Simulation summary

tetragonal MoWSe$_6$ in P4mm, #99 / GGA-PBE (remark: doubtful) / density of states within about 0.2 eV of the Fermi level 0.324 states/eV per atom
rutile-type PdF$_2$ in P4$_2$/mnm, #136 / GGA-PBEsol / volume 13.4 Å³/atom; vs measured: volume = 13.64 Å³/atom (diffraction)
cubic GeC$_7$ in P$\bar{4}$3m, #215, under biaxial strain of -1% in the (001) plane / PET-MAD-S 1.6+D3(BJ) (machine-learned potential) / volume 7.0 Å³/atom
tetragonal ZrO$_2$, under biaxial strain of +1.5% in the (110) plane / PET-OMat-S (machine-learned potential) / volume 11.8 Å³/atom; vs measured: unstrained ZrO2 (P42/nmc): volume = 11.13 Å³/atom (diffraction)
orthorhombic PdNiGe$_2$ in Pmn2$_1$, #31 / GGA-PBEsol (remark: doubtful: it includes the strain energy of another functional's geometry) / formation energy -0.39 eV/atom
spinel MgRh2O4 in Fd-3m, +2% biaxial strain in the (111) plane, other dimensions held / GGA-PBEsol / hole mass (harmonic mean over directions) 2.786 m_e / mean in-plane stress, positive in tension 7.573 GPa
HfAu2 in I4/mmm / SevenNet-0 (machine-learned potential) / volume 18.8 Å³/atom
1T-NbTe$_2$ in P$\bar{3}$m1, #164, strained +2.25% in shear between [1$\bar{1}$00] and [0001] / PBE+D3(BJ) / density of states within about 0.2 eV of the Fermi level 0.650 states/eV per atom / mean Fermi velocity 4.606 10⁵ m/s / energy relative to the unstrained cell 1.069 meV/atom / shear stress 0.603 GPa
rhombohedral TiAgTeSe in R3m, #160, at a pressure of 8 GPa / PET-OMat-S (machine-learned potential) / volume 20.1 Å³/atom
CuPt-ordered GaAlAs$_2$, uniaxial strain ε = +1.5% along [0001] / GGA-PBE / mean electron effective mass 0.05 m_e
rhombohedral AuAlBr$_4$ in R$\bar{3}$m, #166 / r²SCAN+D3(BJ)-ATM+SOC (remark: doubtful: it includes the strain energy of another functional's geometry) / formation energy -0.52 eV/atom
Rb2LuAgI6 in Fm-3m / PET-OMAD-S+D3(BJ) (machine-learned potential) (remark: without LO-TO splitting) / highest zone-center phonon frequency 147 cm-1
Sb4N5 in I4/m / LDA / density of states within about 0.2 eV of the Fermi level 0.285 states/eV per atom
rhombohedral Mn$_2$SSe in R$\bar{3}$m, #166 / GGA-PBE / largest spin moment on one atom 3.992 μB
cassiterite (SnO$_2$), +2% (110) biaxial strain, out-of-plane dimension fixed / GGA-PBEsol / calculated band gap 0.56 eV; vs measured: unstrained SnO2 (rutile, P42/mnm): band gap = 3.6 eV (direct, low temperature)
Nb3AsP2 in Cm, +1.5% biaxial strain in the (001) plane / PET-OMAD-S (machine-learned potential) / volume 16.4 Å³/atom
monoclinic NiAl$_5$ in C2/m, #12, under biaxial strain of +3% in the (001) plane / GGA-PBEsol / volume 15.1 Å³/atom
tetragonal Al$_2$AsSb in P$\bar{4}$m2, #115 / PET-OMAD-S+D3(BJ) (machine-learned potential) / shear modulus (Hill average) 32.55 GPa / Young's modulus (Hill average) 83.18 GPa / elastic constant C11 111.5 GPa / elastic constant C12 26.36 GPa / elastic constant C13 48.58 GPa / elastic constant C33 91.53 GPa
orthorhombic MgZn$_2$Se$_3$ in Immm, #71 / PET-OMAD-S (machine-learned potential) / shear modulus (Hill average) 38.11 GPa / Young's modulus (Hill average) 97.54 GPa
trigonal NiPt in P3m1, #156, magnetic moments reversed on every other (11$\bar{2}$0) plane / GGA-PBE (remark: doubtful) / density of states within about 0.4 eV of the Fermi level 1.804 states/eV per atom
orthorhombic NiAuSn$_8$ in C222, #21 / GGA-PBE / volume 25.3 Å³/atom
Hg2 S1 Se1 Te2 Zn2 in P3m1 / rSCAN / formation energy -0.43 eV/atom
CaF2-type NiSi$_2$, under biaxial strain of +1% in the (110) plane / GGA-PBEsol / density of states within about 0.2 eV of the Fermi level 0.301 states/eV per atom / mean Fermi velocity 6.597 10⁵ m/s / energy relative to the unstrained cell 1.889 meV/atom / mean in-plane stress, positive in tension 2.365 GPa
monoclinic ScAlIn$_2$N$_4$ in P2/m, #10 / HSE06 / calculated band gap 1.86 eV
LiCrSi$_2$O$_6$ pyroxene in C2/c, #15, FM / PBE+U / largest spin moment on one atom 2.972 μB; vs measured: LiCrSi2O6 (monoclinic pyroxene, low-temperature, P21/c): ordered moment = 2.06 μB (powder, for Cr, neutron diffraction)
tetragonal Cd$_2$ZnSe$_3$ in I$\bar{4}$m2, #119, under biaxial strain of +2% in the (001) plane / HSE06@PBE / calculated band gap 1.50 eV; vs measured: unstrained Cd2ZnSe3 (alloy, P63mc): band gap = 1.99 eV (295 K, photoluminescence)
YScAl2N4 in Pmm2, -1.5% biaxial strain in the (100) plane / GGA-PBEsol / mean electron effective mass 0.34 m_e
HP3-SiS$_2$ / r²SCAN+D3(BJ) / volume 21.6 Å³/atom; vs measured: volume = 21.34 Å³/atom (diffraction)
wurtzite InN in P63mc / r²SCAN / density 6.860 g/cm³ / mean distance to the nearest neighbour 2.161 Å / lattice constant a 3.548 Å / lattice constant c 5.721 Å / mean distance from the In site to its 4 nearest neighbours 2.164 Å; vs measured: density = 6.88 g/cm³ (hexagonal, 298 K), a = 3.545, c = 5.703 Å (wurtzite, 298 K)
ScYAl2O6 in P-3m1, -1% biaxial strain in the (0001) plane / GGA-PBE / hole mass (harmonic mean over directions) 1.198 m_e / energy relative to the unstrained cell 1.967 meV/atom / mean in-plane stress, positive in tension -2.650 GPa
tetragonal Pb$_2$ZrTiO$_6$ in I4/m, #87 / MACE-MPA-0 (machine-learned potential) / lowest optical phonon at the zone centre (negative if imaginary) -93.83 cm⁻¹
monoclinic Pt$_3$IrSi$_4$ in Pm, #6 / GGA-PBE / volume 15.1 Å³/atom